Simulation summary

With PBE+D3, we obtain for Ga₂B₃N₄Sb [R3m] (remark: doubtful: it includes the strain energy of another functional's geometry) a heat of formation of -0.4 eV atom⁻¹.
As measured, InMnO3 (hexagonal ferroelectric P6_3cm, P63cm) has a highest zone-centre phonon of 680 cm⁻¹ (10 K, polarised Raman spectroscopy). Calculations on InMnO₃ [Pnma] with PET-OMat-S (machine-learned potential) (remark: without LO-TO splitting) yield a highest-frequency Γ mode without LO–TO splitting of 578 cm-1.
With optB88-vdW, we obtain for Ruddlesden-Popper Sr₂ZrO₄ a calculated bandgap of 3.2 eV.
Calculations on InAl2GaP3Sb [P1] (on the lattice of InAl2GaAs3Sb) with DFT (PBEsol) yield an electron band mass of 0.07 m_0.
Measurements on CdTe (zincblende, F-43m) find a bulk modulus of 42.4 GPa. With DFT (PBEsol), we obtain for wurtzite CdTe an incompressibility of 41 GPa.
Calculations on WReS₂Se₂ [Pm] (+4.5% (001) biaxial strain, out-of-plane dimension fixed) with PBE+D3(BJ) yield a ⟨dNN⟩ of 2.449 angstrom, a shortest S–neighbor distance in the first coordination shell of 2.371 angstrom and a first-shell S bond distance (max.) of 2.450 angstrom.
When GaN (P63mc) at ambient pressure is measured, the volume is 11.52 Å³/atom (diffraction). With rVV10, we obtain for GaN [P6₃/mmc] (external pressure of 4.5 GPa) a mean atomic volume of 14 A^3/atom.
Calculations on PtNi₃Si₄ [Cmc2₁] (ε_[010] = +0.8%, uniaxial) with PET-OMAD-S (machine-learned potential) yield a mean atomic volume of 13 A^3/atom.